Calculated properties

formula & symmetry & method & result & measured \\
\hline
PbVO3Cl & Pnma & MS2 & lattice constant a 10.166 Å; lattice constant b 5.262 Å; lattice constant c 7.137 Å & a = 10.022, b = 5.288, c = 7.171 Å (single crystal, 153 K, single-crystal X-ray diffraction, on the paper's own axes) \\
CsCl-type LaAg & - & optB88-vdW & lattice constant a 3.808 Å & a = 3.78 Å (CsCl type, 298 K) \\
zabuyelite (Li$_2$CO$_3$) & C2/c & DFT (PBEsol) & lattice constant a 8.328 Å; lattice constant b 4.980 Å; lattice constant c 6.166 Å; cell angle β 114.32 degrees & a = 8.361, b = 4.977, c = 6.196 Å (298 K, neutron powder diffraction, on the paper's own axes) \\
MAX-phase Ti$_2$GaN & - & r2SCAN+D3 & lattice constant a 2.982 Å; lattice constant c 13.182 Å & a = 3.003 Å (hexagonal) \\
Ba3 Ni1 O9 Sb2 & P6$_3$mc & B3LYP & lattice constant a 5.870 Å; lattice constant c 14.470 Å & a = 5.837, c = 14.392 Å (diffraction) \\
Cs2 Hg1 S8 Sn3 & P2$_1$2$_1$2$_1$ & HSEsol & lattice constant a 7.698 Å; lattice constant b 12.585 Å; lattice constant c 17.886 Å & a = 7.667, b = 12.341, c = 17.901 Å (293 K, diffraction, on the paper's own axes) \\
F1 O5 Pb1 Se1 V1 & Pbca & AM05 & lattice constant a 8.251 Å; lattice constant b 13.023 Å; lattice constant c 9.897 Å & a = 8.147, b = 13.026, c = 9.812 Å (293 K, diffraction, on the paper's own axes) \\
cubic ZrN & - & vdW-DF3-opt2 & lattice constant a 4.574 Å & a = 4.619 Å (cubic) \\
rock salt CaTe & Fm$\bar{3}$m & HSEsol & lattice constant a 6.319 Å & a = 6.34 Å (rock-salt, 298 K) \\
In2 O4 Sr1 & Pnma & r2SCAN0 & lattice constant a 9.786 Å; lattice constant b 3.248 Å; lattice constant c 11.452 Å & a = 9.809, b = 3.265, c = 11.449 Å (diffraction, on the paper's own axes) \\
Ag8 Ge1 S6 & Pna2$_1$ & PBE+D3 & lattice constant a 15.028 Å; lattice constant b 7.357 Å; lattice constant c 10.522 Å & a = 15.149, b = 7.476, c = 10.589 Å (diffraction, on the paper's own axes) \\
chalcopyrite CdGeAs$_2$ & I$\bar{4}$2d & revPBE+D3 & lattice constant a 5.952 Å; lattice constant c 11.200 Å & a = 5.943, c = 11.217 Å (chalcopyrite, 298 K) \\
ErSi & Cmcm & r2SCAN+rVV10 & lattice constant a 4.207 Å; lattice constant b 10.372 Å; lattice constant c 3.786 Å & a = 4.195, b = 10.353, c = 3.779 Å (diffraction, on the paper's own axes) \\
Rh2 Si1 & Pnma & r2SCAN meta-GGA & lattice constant a 5.470 Å; lattice constant b 3.925 Å; lattice constant c 7.361 Å & a = 5.41, b = 3.93, c = 7.38 Å (X-ray diffraction, on the paper's own axes) \\
Ba4 Ga4 Se12 Sn1 & P$\bar{4}$2$_1$c & LAK & lattice constant a 13.968 Å; lattice constant c 6.627 Å & a = 13.607, c = 6.51 Å (tetragonal) \\
P1 Re2 & Pnma & optB88-vdW & lattice constant a 5.572 Å; lattice constant b 2.969 Å; lattice constant c 10.149 Å & a = 5.54, b = 2.939, c = 10.04 Å (diffraction, on the paper's own axes) \\